Calculations on LiSnF3 (No. 160) with r2SCAN+rVV10 yield a volume of 12.9 Å³ per atom. With r2SCAN meta-GGA, we obtain for CdCl2-type manganese(II) chloride a volume of 23.8 Å³ per atom. Calculations on K2Ni3S4 (No. 70) with GGA-PBE yield a volume of 21.7 Å³ per atom. Experimentally, it has a volume of 20.80 Å³/atom (diffraction). Calculations on Sb(NH3)Cl7 (No. 1) with r2SCAN+D4 yield a volume of 21.4 Å³ per atom. With GGA-PBE, we obtain for LiCaCu2As2 (No. 194) a volume of 17.2 Å³ per atom. With r2SCAN+D4, we obtain for α-bismuth monoiodide a volume of 41.3 Å³ per atom. Experiment gives BiI (C2/m) a volume of 39.31 Å³/atom (diffraction). Calculations on rock-salt EuSe (Fm-3m) with HSE06 hybrid DFT yield a volume of 30.0 Å³ per atom. Experiment gives it a volume of 29.66 Å³/atom (diffraction). Calculations on CuNi3O6 (R3) with r2SCAN meta-GGA yield a volume of 9.0 Å³ per atom. Calculations on lutetium hydroxide (No. 173) with r2SCAN+rVV10 yield a volume of 9.3 Å³ per atom. Calculations on NiGaSiH (I4/mmm) with r2SCAN meta-GGA yield a volume of 11.4 Å³ per atom. Calculations on Cs4Cu4Fe3S8 (No. 23) with r2SCAN meta-GGA yield a volume of 23.1 Å³ per atom. Calculations on FeMoCl6 (No. 3) with r2SCAN+U+rVV10 yield a volume of 22.2 Å³ per atom. With r2SCAN meta-GGA, we obtain for SrNi3O6 (No. 10) a volume of 12.3 Å³ per atom. Calculations on TlCu2PdO4 (No. 139) with HSE06+D3 yield a volume of 12.6 Å³ per atom. With r2SCAN meta-GGA, we obtain for BaAlF5 (P212121) a volume of 13.4 Å³ per atom. In experiments on it, the volume is 13.55 Å³/atom (diffraction). With r2SCAN+D4, we obtain for C5H2N3Cl (No. 8) a volume of 12.9 Å³ per atom. Calculations on Rb3SbBrCl5 (No. 1) with r2SCAN+rVV10 yield a volume of 34.5 Å³ per atom. With r2SCAN meta-GGA, we obtain for CaAgCuO4 (No. 15) a volume of 11.8 Å³ per atom. With r2SCAN meta-GGA, we obtain for Ni2BeAl (No. 123) a volume of 10.3 Å³ per atom. With r2SCAN meta-GGA, we obtain for nickel nitride (No. 167) a volume of 9.7 Å³ per atom. With GGA-PBE, we obtain for trigonal Cs3Bi2Cl9 (P-3m1) a volume of 37.2 Å³ per atom. With r2SCAN meta-GGA, we obtain for Ti2CN (No. 141) a volume of 9.8 Å³ per atom. Calculations on bismuth tellurochloride (No. 186) with r2SCAN+rVV10 yield a volume of 33.0 Å³ per atom. Calculations on A-type thulium oxide with r2SCAN meta-GGA yield a volume of 12.8 Å³ per atom. In experiments on Tm2O3 (Ia-3), the volume is 14.43 Å³/atom (diffraction).